First-principles data

According to PET-OMAD-S+D3(BJ) (machine-learned potential), strontium orthostannate (P42/ncm) (-0.5% uniaxial strain along [001]) has a volume of 14.4 Å³/atom.

At the PET-MAD-S 1.6 (machine-learned potential) level, simple cubic silicon (+2.25% biaxial strain in the (001) plane) shows an energy relative to the unstrained cell of 12.37 meV/atom and a mean in-plane stress, positive in tension of 5.278 GPa.

At the rVV10 level, C2H7ClN4O5 (P21/c) (remark: without LO-TO splitting) shows a highest zone-center phonon of 3513 cm-1.

At the MS-PBEl level, Ca3BaTe4 (Cmmm) shows a formation energy of -1.74 eV/atom.

At the EAM (force field) level, AgCo4Ti5 (P4/mmm) (remark: doubtful: it relaxed to a cell whose proportions differ from the given one's by over 8%) shows a lowest optical phonon at the zone centre (negative if imaginary) of 63.61 cm⁻¹.

At the DFT (PBEsol) level, CsPo (Pbam) shows a formation energy of -0.74 eV/atom.

According to r2SCAN meta-GGA, In3AlGa2N3Sb3 (P31m) has a computed band gap of 0.00 eV.

According to DFT-LDA, titanium tritelluride (P4/mmm) has a density of states within about 0.2 eV of the Fermi level of 1.123 states/eV per atom, a spin polarisation near the Fermi level of 55.27 % and a largest spin moment on one atom of 1.191 μB.

According to DFT (PBEsol), CuSc4AlTe8 (P-42m) has an electron effective mass of 0.52 m_e.

At the HSE06 hybrid DFT level, SnPbMg2Te4 (P2/m) shows a computed smallest direct gap of 0.284 eV.

At the r2SCAN-L level, Mg2HgSeTe2 (C222) (remark: doubtful: it includes the strain energy of another functional's geometry) shows a formation energy of -0.70 eV/atom.

According to r2SCAN+rVV10, PdFr2F5 (P4/mmm) (remark: doubtful: it includes the strain energy of another functional's geometry) has a formation energy of -2.38 eV/atom.

At the PBEsol+U level, Al2ZnS2TeSe (P1) shows an electron effective mass of 0.29 m_e.

At the PET-OMAD-S (machine-learned potential) level, VAs (I41md) shows a volume of 14.7 Å³/atom.

According to r2SCAN meta-GGA, NbTaMg4O9 (P3c1) has a formation energy of -3.10 eV/atom.

According to HSEsol, CuMn4Hf5 (P4/mmm) (-2.4% uniaxial strain along [110]) has a magnetic moment of 0.45 μB/atom.

According to SevenNet-l3i5 (machine-learned potential), CsBH2F2 (P-4m2) (Pmm2 order with 67% unlike pairs) has a formation energy of -1.72 eV/atom.

At the r2SCAN meta-GGA level, Mn5CoNi (R3m) (+1% biaxial strain in the (0001) plane) shows a strain normal to the (0001) plane of -0.569 %.

At the revTPSS level, a sheet of InSnSbTe4 (remark: doubtful) shows an electron affinity of 4.83 eV.

At the r2SCAN meta-GGA level, Cs2TiF2Br2Cl2 (Fmmm) shows a formation energy of -2.51 eV/atom.

According to r2SCAN meta-GGA, BiAuS (P1) has a volume of 27.8 Å³/atom.

According to r2SCAN meta-GGA, AlGaIn4N3As3 (Cm) (at 15 GPa) (remark: doubtful: the cell's symmetry or starting geometry may have kept it from a lower structure) has a density of 7.015 g/cm³, a mean distance to the nearest neighbour of 2.075 Å, a shortest distance from N to its first shell of neighbours of 1.852 Å, a longest distance from N to its first shell of neighbours of 2.176 Å and a change in volume of -16.98 %.

At the vdW-DF-C09 level, NiMn2Fe3 (C2/m) (at 9 GPa) shows a magnetic moment of 0.08 μB/atom.

At the PET-MAD-S 1.6+D3(BJ) (machine-learned potential) level, wurtzite ZnTe (P63mc) shows a volume of 28.0 Å³/atom. Experimentally, it has a volume of 27.59 Å³/atom (diffraction).